How well do first-principles methods describe La7Pd17P12 (C2/m)?

Volume
- calculated, DFT-r2SCAN: 17.84 Å³/atom
- lab: 17.54 Å³/atom (diffraction)